First-principles data

1. Cl₅Cs₂IrO(001) surface [Cmcm, No. 63], 4.3 Å slab: DFT (r2SCAN) total magnetic moment per atom 0.22 μB/atom
2. cadmium(II) selenide [P4₂/mnm, No. 136]: AM05 onset energy of strong light absorption (abs. coeff. 10/μm) 2.404 eV, optical constant n at 193 nm 2.012, extinction coefficient κ (λ = 193 nm) 1.798 [experiment: CdSe (P63mc): refractive index 2.5 (300 K)]
3. HInK(112̄0) surface [R3̄m, No. 166], 10.2 Å slab: DFT (r2SCAN) (remark: doubtful: it includes the strain energy of another functional's geometry) E_surf 0.45 J/m²
4. stannite Cu2HgGeS4 [I-42m]: optB88-vdW V/N 20.5 Å³ per atom [experiment: volume 19.84 Å³/atom (diffraction)]
5. alpha-cobalt metal [P6₃/mmc, No. 194], Ca at a substitutional site, 1/36 substitution: DFT-PBEsol electronic density of states near the Fermi level (within about 0.4 eV) 1.001 states/eV per atom, spin polarization P close to the Fermi level -49.87 %, net spin magnetic moment per cell 54.87 μ_B, largest atomic spin magnetic moment 1.682 μ_B
6. Pd3In [Pm-3m], Sb substituting for Pd, 1 in 24: DFT (LDA) (remark: doubtful) substitutional energy -0.98 eV
7. Al₃CuNi₃ [R3m, No. 160]: DFT (r2SCAN) (remark: doubtful: it includes the strain energy of another functional's geometry) enthalpy of formation -0.08 eV/atom
8. B₃Ca₄LaO₁₀ [Cm, No. 8], S substituting for O (site 2 of 6), 1/20 substitution: r²SCAN+D3(BJ)-ATM substitutional energy 3.80 eV
9. K2AuBi [Cmcm], Ge substituting for Bi, 1 in 8: hybrid DFT (HSE06) substitutional energy 1.25 eV
10. C₄Hf₂SiTi [P3m1, No. 156]: HISS calculated minimum direct band gap 2.193 eV
11. LaYNi4Sn2 [P-6m2], (11-20) surface, 6.5 Å film: PET-OMat-S (machine-learned potential) E_surf 1.21 J/m²
12. CuPd₂Sn [P4/mmm, No. 123], neutral Sn on the Pd site, relative to the pure elements, supercell of 32 atoms: OFR2 (remark: doubtful: it includes the strain energy of another functional's geometry) formation energy 1.79 eV
13. Cr₃V₅(110) surface [P4/mmm, No. 123], 8.2 Å slab: hybrid DFT (HSE06) vacuum work function 4.91 eV
14. Al₃IrPd₂Y₃ [P6̄2m, No. 189]: DFT (r2SCAN) electronic density of states near the Fermi level (within about 0.2 eV) 0.619 states/eV per atom
15. N₂Sc₄Se₃ [C2/m, No. 12]: r²SCAN+SOC (remark: doubtful: it includes the strain energy of another functional's geometry) enthalpy of formation -2.00 eV/atom
16. Heusler GaNi₂Sc(110) surface, 4.2 Å slab: hybrid DFT (HSE06) electronic density of states near the Fermi level (within about 0.2 eV) 0.422 states/eV per atom
17. Cs₂H₂Pd [Pnnm, No. 58]: HISS+SOC calculated bandgap 2.69 eV
18. CaCoTeO6 [P312]: optB88-vdW electronic density of states near the Fermi level (within about 0.4 eV) 0.443 states/eV per atom, spin polarization P close to the Fermi level -69.33 %, largest atomic spin magnetic moment 0.662 μ_B
19. Ag₃Ba₅ [Fmmm, No. 69]: BEEF-vdW electronic density of states near the Fermi level (within about 0.4 eV) 1.031 states/eV per atom
20. Al₂CaPt, (11-20) film, slab thickness of about 9 Å, surface indexed in the ordered cell: DFT (r2SCAN) electronic density of states near the Fermi level (within about 0.2 eV) 0.424 states/eV per atom
21. BiTi [P2₁3, No. 198]: MS-PBEl electronic density of states near the Fermi level (within about 0.4 eV) 0.657 states/eV per atom
22. FeNb₂(100) surface [I4/mmm, No. 139], 7.8 Å slab: N12 (remark: doubtful: it includes the strain energy of another functional's geometry) E_surf 2.82 J/m²
23. AuSn₃Sr₃ [P1̄, No. 2], neutral Sn-site vacancy (next to 2 Sn), 28-atom simulation cell: r²SCAN+D3(BJ)-ATM+SOC electronic density of states near the Fermi level (within about 0.4 eV) 0.355 states/eV per atom
24. AgAl₂Y [C2/m, No. 12], neutral Al-site vacancy, 36-atom simulation cell: DFT (r2SCAN) avg. 1NN radial relaxation around the defect (+ outward, − inward) -0.029 Å, greatest distance moved by any host atom 0.096 Å